{"compound": "rutile-type NiF2", "system": "Sb_{Ni} center, 1 in 8", "method": "N12", "remark": "doubtful: it includes the strain energy of another functional's geometry", "substitution energy E_sub [eV]": -0.14}
{"compound": "Li4OBr2(100) surface", "space_group": "I4/mmm, tetragonal", "system": "9.7 Å film", "method": "PBEsol", "surface formation energy [J/m^2]": 0.40}
{"compound": "Cs2PoAt6", "space_group": "Fm-3m, cubic", "system": "Al_{Po} center, 1 in 4", "method": "r2SCAN+D3(BJ)", "remark": "doubtful: it includes the strain energy of another functional's geometry", "substitution energy E_sub [eV]": -0.54}
{"compound": "SnPt2Se6", "space_group": "P-31m, trigonal", "system": "two-dimensional structure, 2 layers", "method": "HSE06+D3", "energy of cleavage [J/m^2]": 0.25}
{"compound": "AlB2-type MnB2", "measured": "ordered moment = 2.6 μB (powder, for Mn, neutron diffraction)", "method": "r2SCAN", "remark": "not the ground state", "density of states within about 0.4 eV of the Fermi energy [states/eV per atom]": 0.405, "near-EF spin polarization [%]": 42.74, "largest atomic spin magnetic moment [μ_B]": 2.896}
{"compound": "Ni2CoCu5Al8", "space_group": "Amm2, orthorhombic", "method": "PBEsol", "density of states within about 0.4 eV of the Fermi energy [states/eV per atom]": 0.250, "energy relative to the composition-weighted average of NiCu3Al4 and NiCo3Al4 in their Cmmm forms [meV atom⁻¹]": -18.62}
{"compound": "CoNi2Au3Sn6", "space_group": "C2/m, monoclinic", "system": "Pd_{Ni} center, 25% Pd", "method": "PBEsol", "density of states within about 0.4 eV of the Fermi energy [states/eV per atom]": 0.492}
{"compound": "Zr6Ru2LiZn3", "space_group": "I4mm, tetragonal", "method": "LDA (VWN)", "density of states within about 0.4 eV of the Fermi energy [states/eV per atom]": 0.654}
{"compound": "HfTiTa2Se8", "space_group": "P-1, triclinic", "method": "rev-vdW-DF2", "average volume per atom [Å³/atom]": 22.4}
{"compound": "CaLa2CSn", "space_group": "P4/mmm, tetragonal", "system": "neutral V_{Sn} center, 30-atom cell", "method": "HSE06", "density of states within about 0.4 eV of the Fermi energy [states/eV per atom]": 0.267}
{"compound": "Ag2CdSiSSe3", "space_group": "Cm, monoclinic", "method": "MS0", "remark": "doubtful: it includes the strain energy of another functional's geometry", "E_form [eV per atom]": -0.36}
{"compound": "Y2Pd2Ga3", "space_group": "C2/m, monoclinic", "system": "neutral V_{Pd} center, 28-atom cell", "method": "HSE12s", "density of states within about 0.4 eV of the Fermi energy [states/eV per atom]": 0.482}
{"compound": "TaVMo2O11", "space_group": "R3m", "method": "r2SCAN+D3(BJ)", "E_form [eV per atom]": -2.38}
{"compound": "ZrRh5Al4", "space_group": "P4/mmm", "system": "(101) surface, 8.7 Å film", "method": "HISS", "remark": "doubtful: it includes the strain energy of another functional's geometry", "surface formation energy [J/m^2]": 2.67}
{"compound": "Zr3Mn2Zn(101) surface", "space_group": "P4/mmm, tetragonal", "system": "12.1 Å film", "method": "PET-OMat-S (machine-learned potential)", "surface formation energy [J/m^2]": 1.69}
{"compound": "Sr3Bi2Se6", "space_group": "R-3m, rhombohedral", "method": "HSE06+D3(BJ)", "calculated largest Eg near the Fermi energy [eV]": 1.283, "calculated HOMO-LUMO gap [eV]": 1.283}
{"compound": "RaPo", "space_group": "Fm-3m, cubic", "system": "La_{Ra} center, 1 in 16", "method": "r2SCAN", "a-axis length [angstrom]": 7.351, "mean distance between the dopant and its 6 nearest neighbours [angstrom]": 3.434, "ΔV_atom/V_atom [%]": -1.963}
{"compound": "FeCo2B(010) surface", "space_group": "Pnma, orthorhombic", "system": "13.0 Å film", "method": "PBEsol", "density of states within about 0.2 eV of the Fermi energy [states/eV per atom]": 1.015, "near-EF spin polarization [%]": -52.15, "largest atomic spin magnetic moment [μ_B]": 2.292}
{"compound": "Ti2Pt2NiCuAl2", "space_group": "P-4m2, tetragonal", "system": "Ga_{Ni} center, 1 in 4", "method": "vdW-DF-cx", "remark": "doubtful: it includes the strain energy of another functional's geometry", "substitution energy E_sub [eV]": 0.59}
{"compound": "Cu3NbS2Te2", "space_group": "Cmm2", "system": "Cl substituting for Te, 1 in 8", "method": "DD-RSH-CAM", "remark": "doubtful", "calculated largest Eg near the Fermi energy [eV]": 1.236}
{"compound": "MgV3O4F4", "space_group": "Pm, monoclinic", "system": "neutral Vac_{O} center (site 1 of 4), 24-atom cell", "method": "PBEsol", "R at 589 nm [%]": 11.29, "refractive index at 589 nm": 1.597, "optical extinction coefficient at a wavelength of 589 nm": 0.676, "refractive index at 193 nm": 1.938, "optical extinction coefficient at a wavelength of 193 nm": 0.791}
{"compound": "Ni8AgCu3Sn4", "space_group": "P4/mmm", "method": "HSE06", "density of states within about 0.4 eV of the Fermi energy [states/eV per atom]": 0.364}
{"compound": "Nb3Mn2Ru", "space_group": "P4/mmm", "system": "W substituting for Nb (next to 8 Mn and 6 Nb), 1 in 12", "method": "MS0", "remark": "doubtful: it includes the strain energy of another functional's geometry", "substitution energy E_sub [eV]": 0.68}
{"compound": "LaY4Al2", "space_group": "R-3m", "method": "LDA", "calculated bandgap energy [eV]": 0.00}
{"compound": "Sc6RuBi2", "space_group": "P-62m, hexagonal", "system": "neutral V_{Bi} center, 27-atom cell, from the pure elements", "method": "PBEsol", "defect formation enthalpy ΔHf [eV]": 3.31}
{"compound": "Ba2LiAgHfS5", "space_group": "P-1, triclinic", "method": "r2SCAN", "electron effective mass [m_0]": 0.52}
{"compound": "FePt2Ni8", "system": "(100) thin film, about 12 Å thick (on the ordered crystal's own axes), with Pd for the outermost Pt", "method": "HSE06", "density of states within about 0.2 eV of the Fermi energy [states/eV per atom]": 0.246, "near-EF spin polarization [%]": -9.86, "largest atomic spin magnetic moment [μ_B]": 3.435}
{"compound": "Rb2Pt3S4(110) surface", "space_group": "Fmmm, orthorhombic", "system": "5.5 Å film", "method": "HISS+SOC", "calculated smallest valence-to-conduction band gap at the same k-point [eV]": 1.345}
{"compound": "PtCoO2", "space_group": "R-3m", "system": "Cd substituting for Co, 1 in 7", "method": "r2SCAN", "a-axis length [angstrom]": 2.867, "length of lattice vector c [angstrom]": 17.98, "mean distance between the dopant and its 6 nearest neighbours [angstrom]": 2.151, "ΔV_atom/V_atom [%]": 4.335}
{"compound": "Ba3Hf2MoO9", "space_group": "P-3m1, trigonal", "system": "neutral V_{O} center (next to 1 Hf and 1 Mo), 30-atom cell", "method": "r2SCAN", "remark": "doubtful", "density of states within about 0.4 eV of the Fermi energy [states/eV per atom]": 0.132, "near-EF spin polarization [%]": 95.33, "total spin magnetic moment of the cell [μ_B]": 6}
{"compound": "SrPd3P", "space_group": "C2/m, monoclinic", "system": "neutral P_{i} center, 30-atom cell", "method": "EV93", "density of states within about 0.4 eV of the Fermi energy [states/eV per atom]": 0.358}
{"compound": "black P", "space_group": "Cmce, orthorhombic", "system": "N_{P} center, 1 in 24", "measured": "undoped P (orthorhombic black phosphorus (A17), Cmce): band gap = 0.35 eV", "method": "LC-ωPBE", "calculated largest Eg near the Fermi energy [eV]": 4.903, "calculated HOMO-LUMO gap [eV]": 4.903}